DFT results

## AlCo2Ir (P4/mmm)
SevenNet-0 (machine-learned potential) results
remark: doubtful: it relaxed to a cell whose proportions differ from the given one's by over 8%
atomic volume: 12 Å3/atom

## Al3As4Ga2Sb (R3m), (10-10) in-plane biaxial strain of +3.6%
PET-OMat-S (machine-learned potential) results
atomic volume: 26 Å3/atom

## CNa6S (P-6m2)
SevenNet-l3i5 (machine-learned potential) results
atomic volume: 21 Å3/atom

## Al4AsP2Sb (Pmm2), (010) in-plane biaxial strain of -2%
GFN1-xTB (tight binding) results
atomic volume: 22 Å3/atom

## rutile titanium(IV) oxide (P4_2/mnm), +2% uniaxial strain parallel to [001]
GFN1-xTB (tight binding) results
atomic volume: 9 Å3/atom
experiment: unstrained TiO2 (P42/mnm): volume 10.41 Å³/atom (diffraction)

## Mg4O6SnZn (P2/m), external pressure of 4 GPa
PBEsol results
atomic volume: 10 Å3/atom

## MoW2 (Cmme), (001) in-plane biaxial strain of +1.2%
PET-MAD-S 1.6 (machine-learned potential) results
atomic volume: 16 Å3/atom

## CdIn2Se2Te2 (C2), -1.5% uniaxial strain parallel to [100]
LDA results
atomic volume: 30 Å3/atom

## C3Ge3Nb2Pb4 (P3m1)
PET-MAD-S 1.6 (machine-learned potential) results
remark: doubtful: it relaxed to a cell whose proportions differ from the given one's by over 8%
atomic volume: 22 Å3/atom

## Pb2HfTiO6 (Fm-3m)
LDA results
atomic volume: 13 Å3/atom

## ZrSi3O8 (Cmmm)
PBEsol results
atomic volume: 9 Å3/atom

## HfO5W (I4mm)
PBE results
atomic volume: 20 Å3/atom